DFT results

| formula | symmetry | system | theory | remark | volume [A^3/atom] | measured |
|---|---|---|---|---|---|---|
| AlAsBSb | Pmm2, no. 25 | - | GGA-PBE | - | 21.2 | - |
| tetragonal barium titanium oxide | - | - | rev-vdW-DF2 | - | 13.1 | volume = 12.85 Å³/atom (diffraction) |
| AlIn5N6 | R3, no. 146 | - | GFN1-xTB (tight binding) | - | 16.5 | - |
| InSn | P6_3/mmc, no. 194 | - | AM05 | - | 28.7 | - |
| Cu2Mg | Fd-3m, no. 227 | under 10 GPa pressure | GGA-PBEsol | - | 12.9 | Cu2Mg (Fd-3m) at ambient pressure: volume = 14.42 Å³/atom (diffraction) |
| CsPbIBr2 (cesium lead iodide dibromide) | P4/mmm, no. 123 | - | SevenNet-l3i5 (machine-learned potential) | - | 46.1 | - |
| CoPt2Rh | C2/m, no. 12 | uniaxial strain ∥ [001]: -1% | GGA-PBEsol | - | 13.7 | - |
| Cu2ZnSiO4 | P-3m1 | - | GGA-PBEsol | - | 10.7 | - |
| Hf3NbO8 | P-4m2, no. 115 | (110)-plane biaxial strain: -0.8% | r²SCAN | - | 10.7 | - |
| YNi2B2C (yttrium nickel borocarbide) | I4/mmm, no. 139 | under 6 GPa pressure | GGA-PBE | - | 10.6 | - |
| FeNiO2 | P4/mmm | -0.75% biaxial strain in the (001) plane | GGA-PBE | - | 9.7 | - |
| HfS2Se2Sn | P3m1, no. 156 | (0001)-plane biaxial strain: -3.6% | PBE+D3(BJ) | - | 22.3 | - |
| stannite-type CCdTS | - | - | r²SCAN | - | 21.2 | - |
| TaNbAs2 | Imm2 | +0.8% biaxial strain in the (100) plane | LAK | - | 18.2 | - |
| MnAl (manganese aluminum) | Pm-3m, no. 221 | - | GGA-PBE | not the ground state | 13.1 | - |
| CuIn5O8 | F-43m, no. 216 | uniaxial strain ∥ [001]: +0.5% | MACE-MPA-0 (machine-learned potential) | - | 13.9 | - |